DFT results

Q: What does HISS give for the (010) surface of Hg2Zn3S4Se in Cm (7.9 Å film)?
A: The theoretical min. direct gap is 2.847 eV.

Task: estimate the evGW0@r2SCAN result for the trigonal ordered Ga₀.₅Al₀.₅P₀.₅As₀.₅ (11-20) surface in P3m1, No. 156 (3.9 Å thick film).
Answer: theoretical min. direct gap 3.930 eV

Task: estimate the DFT-LDA result for a sheet of trigonal Bi1 Ge1 Te3 in P-31m, No. 162 (N = 3 layers).
Answer: theoretical min. direct gap 0.614 eV

Task: estimate the HSE06 hybrid DFT result for the (100) facet of tetragonal Cs₂TlCl₅ (cesium thallium chloride) in I4mm, No. 107 (19.3 Å thick film).
Answer: theoretical min. direct gap 3.572 eV

Task: estimate the HSE06 hybrid DFT result for Cs2S in Pnma.
Answer: theoretical min. direct gap 3.080 eV

Q: What does r2SCAN meta-GGA give for the trigonal ordered Ga₀.₅Al₀.₅P₀.₇₅As₀.₂₅ (11-20) surface in P3m1, No. 156 (9.7 Å thick film)?
A: The theoretical min. direct gap is 2.058 eV.

Q: What does HSEsol give for the (010) surface of Cs2Li3At5 in C2/m (7.2 Å film)?
A: The theoretical min. direct gap is 3.627 eV.

Task: estimate the HSE06 hybrid DFT result for the monoclinic Cu1 In1 S1 Te1 (010) surface in Cc, No. 9 (8.2 Å thick film).
Answer: theoretical min. direct gap 1.779 eV

Task: estimate the HISS result for the orthorhombic P1 S3 Tl1 (110) surface in Immm, No. 71 (15.4 Å thick film) (remark: doubtful: the k-points may have missed a band edge, or a crossing of bands).
Answer: theoretical min. direct gap 3.418 eV

Q: What does DFT-LDA give for a sheet of W2S2SeTe in Cm (1 layer)?
A: The theoretical min. direct gap is 1.520 eV.

Q: What does DFT (PBEsol) give for the barite-type strontium sulphate (001) surface (6.9 Å thick film)?
A: The theoretical min. direct gap is 5.358 eV.

Task: estimate the GW (G0W0@PBE) result for the (010) facet of monoclinic Y₂Se₃ (diyttrium triselenide) in C2/c, No. 15 (6.0 Å thick film).
Answer: theoretical min. direct gap 3.852 eV

Task: estimate the HSE06 hybrid DFT result for RuSbP in Pmn21.
Answer: theoretical min. direct gap 1.346 eV and hole eff. mass (directional harmonic avg.) 0.666 m_e

Task: estimate the HISS result for the (001) facet of monoclinic Pb₅Sn₂Se₇ (lead tin selenide) in C2/m, No. 12 (9.5 Å thick film).
Answer: theoretical min. direct gap 1.061 eV

Q: What does r2SCAN+D4 give for rhombohedral ordered In₀.₅GaAl₀.₅O₃ in R-3, No. 148?
A: The theoretical min. direct gap is 3.613 eV.

Q: What does mBEEF give for orthorhombic Cu₂GeS₃ (copper germanium sulphide) in Fdd2, No. 43?
A: The theoretical min. direct gap is 0.288 eV.
Measurements on Cu2GeS3 (Cc) find a band gap of 1.59 eV (exciton photoluminescence).